DFT results

2H-gallium(III) antimonide by r2SCAN+rVV10 => volume 28.4 Å³ per atom
triclinic Mg2Sb3(BF4)4F9 (P1, #1) by r2SCAN+rVV10 => volume 12.6 Å³ per atom
tetragonal Cs2PbGe (I-42d, #122) by DFT-r2SCAN => volume 43.9 Å³ per atom
orthorhombic BaIn2Se4 (Fddd, #70) by HSEsol => volume 30.7 Å³ per atom
rock-salt calcium monotelluride (Fm-3m, #225) by DFT-HSE06 => volume 32.5 Å³ per atom [experiment: volume 31.93 Å³/atom (diffraction)]
triclinic Co2Pd3O9 (P-1, #2) by DFT-r2SCAN => volume 10.0 Å³ per atom
monoclinic Tl2InGaTe4 (C2/c, #15) by r2SCAN+rVV10 => volume 34.5 Å³ per atom
monoclinic ordered CdSb0.75As0.25 (P21, #4) by r2SCAN+rVV10 => volume 27.4 Å³ per atom
K3AgCO3 (P63/mmc) by DFT-r2SCAN => volume 26.7 Å³ per atom
orthorhombic In2Sn3Bi2 (Pnnm, #58) by r2SCAN+rVV10 => volume 28.6 Å³ per atom
orthorhombic NaMgN (Pnma, #62) by DFT-r2SCAN => volume 12.8 Å³ per atom
orthorhombic cadmium diphosphide by r2SCAN+rVV10 => volume 23.0 Å³ per atom [experiment: volume 23.07 Å³/atom (diffraction)]
tetragonal Sr3NdF9 (P4mm, #99) by DFT-r2SCAN => volume 14.8 Å³ per atom
orthorhombic GdLuO3 (Pba2, #32) by DFT-r2SCAN => volume 14.8 Å³ per atom
tetragonal CuMnS2 (I-42d, #122) by DFT-r2SCAN => volume 18.9 Å³ per atom
cubic KGa2F6 (F-43m, #216) by DFT-r2SCAN => volume 14.3 Å³ per atom
Fe2Pt2O7 (P21/c) by r2SCAN+U => volume 10.7 Å³ per atom
orthorhombic vanadium(IV) oxide (VO2) (Pmma, #51) by r2SCAN+U => volume 9.9 Å³ per atom [experiment: VO2 (P21/c): volume 9.84 Å³/atom (diffraction)]
orthorhombic Bi4Ni4O11 (Pnma, #62) by r2SCAN+U => volume 13.1 Å³ per atom
orthorhombic Li2SiS3 (Cmc21, #36) by r2SCAN+rVV10 => volume 19.3 Å³ per atom
WSe2 (P-6m2) by r2SCAN+rVV10 => volume 20.7 Å³ per atom [experiment: WSe2 (P63/mmc): volume 20.15 Å³/atom (diffraction)]
tetragonal MgZn(CN2)2 (I-42d, #122) by r2SCAN+rVV10 => volume 13.2 Å³ per atom
monoclinic TlMoBr4 (P21/c, #14) by DFT-r2SCAN => volume 31.6 Å³ per atom
monoclinic Cu3O2(BO3) (P21/c, #14) by r2SCAN+U => volume 10.0 Å³ per atom